DFT results

At the DFT-r2SCAN level, intermetallic Sr$_2$Zn$_5$Ga$_3$ [P-4m2] shows a cell volume per atom of 20.2 Å3/atom.

According to DFT-r2SCAN, Hg$_3$TeSe$_2$ [Cc] has a cell volume per atom of 31.4 Å3/atom.

According to DFT-HSE06, cesium sodium cadmium sulfide (CsNaCdS$_2$) [I-4m2] has a cell volume per atom of 28.5 Å3/atom.

According to DFT-r2SCAN, intermetallic Ir$_6$ZnAl$_5$ [Cmmm] has a cell volume per atom of 13.4 Å3/atom.

At the DFT-r2SCAN level, hexaindium heptasulfide [P2$_1$/m] shows a cell volume per atom of 23.4 Å3/atom. As measured, In6S7 (P21/m) has a volume of 22.86 Å³/atom (diffraction).

At the DFT-r2SCAN level, Sc2C [P-3m1] shows a cell volume per atom of 18.0 Å3/atom.

At the DFT-r2SCAN level, CrAl3 [I4/mmm] (no spin) shows a cell volume per atom of 13.9 Å3/atom.

At the DFT-r2SCAN level, trigonal La8PbSrSi6O26 [P3, No. 143] shows a cell volume per atom of 14.1 Å3/atom.

At the DFT-r2SCAN level, AgCuCdSiSe$_4$ [Pc] shows a cell volume per atom of 23.9 Å3/atom.

According to r2SCAN+rVV10, CaCrO4 [I41/amd] has a cell volume per atom of 13.4 Å3/atom. Measurements on CaCrO4 (I41/amd) find a volume of 13.89 Å³/atom (diffraction).

According to DFT-r2SCAN, yttrium nickel silicide (Y$_2$Ni$_5$Si$_3$) [Ibam] has a cell volume per atom of 14.6 Å3/atom.

At the DFT-r2SCAN level, CdZn$_4$Te$_4$S [I-4] shows a cell volume per atom of 27.6 Å3/atom.

According to r2SCAN+U, pyrochlore Lu2V2O7 [Fd-3m] has a cell volume per atom of 11.0 Å3/atom.

According to r2SCAN+rVV10, CsSb4O6I [P6/mmm] has a cell volume per atom of 23.2 Å3/atom.

At the HSE06+D3 level, barium hexafluoroantimonate [P-1] shows a cell volume per atom of 14.6 Å3/atom.

According to DFT-r2SCAN, MgCdSeS [P3m1] has a cell volume per atom of 25.7 Å3/atom.

At the DFT-r2SCAN level, Cu2MnSnTe4 [I-42m] shows a cell volume per atom of 29.4 Å3/atom.

At the DFT-HSE06 level, lanthanum yttrium scandium oxide (La$_8$YSc$_7$O$_{24}$) [P-1] shows a cell volume per atom of 13.5 Å3/atom.

At the DFT-PBEsol level, intermetallic YMgCo$_2$Ni$_2$ [Imm2] shows a cell volume per atom of 13.7 Å3/atom.

At the r2SCAN+rVV10 level, Ho4Se3 [R-3m] shows a cell volume per atom of 24.6 Å3/atom.

At the r2SCANh level, Sn$_{16}$SeS$_{31}$ [R3m] shows a cell volume per atom of 23.6 Å3/atom.

At the DFT-r2SCAN level, SrPd2Al5 [Immm] shows a cell volume per atom of 18.9 Å3/atom.

At the r2SCAN+rVV10 level, intermetallic Ca$_3$Au$_2$Bi$_2$ [Cmmm] shows a cell volume per atom of 26.4 Å3/atom.

At the DFT-r2SCAN level, hafnium beryllium boride (Hf$_3$Be$_2$B$_4$) [C2/m] shows a cell volume per atom of 10.7 Å3/atom.